According to PBEsol, L12 LaPd3 [Pm-3m] ((001) plane strained biaxially by -2%) has a cell volume per atom of 18 Å3/atom. Measurements on unstrained LaPd3 (Pm-3m) find a volume of 18.85 Å³/atom (diffraction).
At the LDA level, Ga2AlBP4 [Pm] (remark: doubtful: it includes the strain energy of another functional's geometry) shows a formation enthalpy of -0.3 eV per atom.